Calculated properties

Formula & Space group & Case & Theory & Remark & Result & measured \\
\hline
orthorhombic NbSi6Ta2 (001) & C222, No. 21 & 19.8 Å thick film & r²SCAN+rVV10 & - & density of states within about 0.2 eV of the Fermi level 0.544 states/eV per atom & - \\
tetragonal Ge3IrLa (100) & I4mm, No. 107 & 4.5 Å thick film & revPBE & doubtful: it includes the strain energy of another functional's geometry & surface energy 0.93 J/m² & - \\
orthorhombic ordered CuIn0.5Al1.5 (110) & Fmm2, No. 42 & 8.7 Å thick film & GGA-PBE & - & mean distance to the nearest neighbour 2.555 Å; distance between the film's outermost nuclei 7.253 Å; shortest distance between two atoms 2.467 Å & - \\
hexagonal Ba3KO9Ru2 & P6_3/mmc, No. 194 & - & DFT-LDA & - & largest spin moment on one atom 1.432 μB & - \\
GaAlP2 & P3m1 & (11-20) surface, 9.6 Å film & PBE+D3(BJ) & - & electron affinity 3.91 eV & - \\
monoclinic BiBrCdS2 & C2/m, No. 12 & As atom occupying a S lattice site (As(S)) (4-fold site), 1 out of 12 & HSE03 & - & net spin moment of the cell 1 μB; largest spin moment on one atom 0.247 μB & - \\
trigonal C2K2Pt (11-20) & P-3m1, No. 164 & 5.1 Å thick film & GGA-PBEsol & - & computed smallest direct gap 0.995 eV & - \\
trigonal F3LiNa2 & P-3m1, No. 164 & neutral F monovacancy (V(F)) (next to 3 Li and 3 Na), pure-element reservoirs, 24-atom supercell & DFT-LDA & doubtful: it includes the strain energy of another functional's geometry & formation energy 6.74 eV & - \\
orthorhombic O6Pb2VY & Amm2, No. 38 & - & GGA-PBEsol & - & transverse speed of sound in a polycrystal 1.729 km/s; elastic Debye temperature 233.7 K & - \\
tetragonal Al6TiW & P4/mmm, No. 123 & Sc atom occupying a Ti lattice site (Sc(Ti)), 1 out of 4 & GGA-PBEsol & - & density of states within about 0.4 eV of the Fermi level 0.370 states/eV per atom & - \\
tetragonal NbRu2Ti (110) & P4/mmm, No. 123 & 6.5 Å thick film & r²SCAN & - & work function 4.55 eV & - \\
monoclinic IrNi2PtSi4 & Pm, No. 6 & Pd atom occupying a Ni lattice site (Pd(Ni)) (site 2 of 2), -1% biaxial strain in the (100) plane (indexed on the ordered cell), 25% Pd doping & GGA-PBEsol & - & density of states within about 0.4 eV of the Fermi level 0.273 states/eV per atom & - \\
cubic sodium tungstate & - & - & r²SCAN & - & mean electronic relative permittivity 2.733; long-wavelength refractive index (mean over directions) 1.653; birefringence (extraordinary less ordinary index) 0.000 & refractive index 1.679 (powder, at 589 nm, grain immersion) \\
ZrAlN2 & P-3m1 & - & GGA-PBE & - & lattice constant a 3.017 Å; lattice constant c 5.388 Å; density 5.715 g/cm³; mean distance to the nearest neighbour 2.153 Å; mean distance from Zr to its 6 nearest neighbours 2.315 Å & - \\
rhombohedral AsClNaTi & R3m, No. 160 & - & DFT-LDA & without LO-TO splitting & highest zone-center phonon 305 cm⁻¹ & - \\
Hf2TiC3 & P-3m1 & - & PET-OMAD-S (machine-learned potential) & - & shear modulus (Hill average) 167.8 GPa; Young's modulus (Hill average) 404.9 GPa; elastic constant C11 449.4 GPa; elastic constant C12 118.6 GPa; elastic constant C13 126.8 GPa; elastic constant C33 424.9 GPa & - \\